{"compound": "KNbO3", "space_group": "P4mm", "system": "+1.6% uniaxial strain along [100]", "method": "r2SCAN+D3(BJ)", "energy relative to the unstrained cell [meV/atom]": 3.433, "uniaxial stress, positive in tension [GPa]": 5.333}
{"compound": "HfMnO₆Sr₂", "space_group": "#123", "method": "PET-OMat-S (machine-learned potential)", "remark": "not the ground state", "shear modulus (Hill average) [GPa]": 94.80, "Young's modulus (Hill average) [GPa]": 233.0, "elastic constant C11 [GPa]": 287.7, "elastic constant C12 [GPa]": 71.77, "elastic constant C13 [GPa]": 65.49, "elastic constant C33 [GPa]": 308.6}
{"compound": "C₅MoNb₂Zr₂", "space_group": "#166", "method": "revPBE", "density of states within about 0.2 eV of the Fermi level [states/eV per atom]": 0.335}
{"compound": "Mg₂PbS₂Se", "space_group": "#156", "method": "PBE", "density [g/cm³]": 3.907, "mean distance to the nearest neighbour [Å]": 2.566, "lattice constant a [Å]": 4.194, "lattice constant c [Å]": 11.13, "mean distance from the Mg site to its 4 nearest neighbours [Å]": 2.548}
{"compound": "HfO₆Sn₂Ti", "space_group": "#107", "method": "r2SCAN", "hole mass (harmonic mean over directions) [m_e]": 0.518}
{"compound": "HfZr3C2N2", "space_group": "Cm", "method": "PET-OMAD-S (machine-learned potential)", "volume [Å³ per atom]": 12.1}
{"compound": "zinc-blende ZnS", "space_group": "F-43m", "system": "at 4 GPa", "experiment": "ZnS (β, F-43m) at ambient pressure: static permittivity = 8.3", "method": "PBE", "static permittivity": 8.7}
{"compound": "wurtzite CuI", "space_group": "P63mc", "experiment": "volume = 28.51 Å³/atom (diffraction)", "method": "PBE", "volume [Å³ per atom]": 28.0}
{"compound": "Cd2Hg2S3Se", "space_group": "P3m1", "system": "+1% biaxial strain in the (10-10) plane", "method": "LDA", "volume [Å³ per atom]": 25.5}
{"compound": "CsKGe2Cl6", "space_group": "P4/mmm", "method": "PBE", "hole mass (harmonic mean over directions) [m_e]": 0.063}
{"compound": "LiNaO₆Ta₂", "space_group": "#25", "method": "LDA", "volume [Å³ per atom]": 12.1}
{"compound": "B₃Co₄", "space_group": "#15", "system": "at 2.5 GPa", "method": "CHGNet 0.3.0 (machine-learned potential)", "volume [Å³ per atom]": 8.3}
{"compound": "wurtzite AsGa", "space_group": "#186", "experiment": "AsGa (F-43m): transverse speed of sound = 3.35 km/s (single crystal, 300 K, piezoelectrically active shear mode), Debye temperature = 356 K (210 K, calorimetric)", "method": "r2SCAN", "transverse speed of sound in a polycrystal [km/s]": 2.972, "elastic Debye temperature [K]": 346.2}
{"compound": "TiNbMo4", "space_group": "P2/m", "system": "at 3 GPa", "method": "PBE", "volume [Å³ per atom]": 15.9}
{"compound": "InLuO₃", "space_group": "#155", "system": "on the lattice of GaLuO3", "method": "PBEsol", "mean electron mass [electron masses]": 0.30}
{"compound": "InGaZnO4", "space_group": "R3m", "system": "-1.2% biaxial strain in the (0001) plane", "method": "SevenNet-l3i5 (machine-learned potential)", "energy relative to the unstrained cell [meV/atom]": 2.793, "mean in-plane stress, positive in tension [GPa]": -3.144}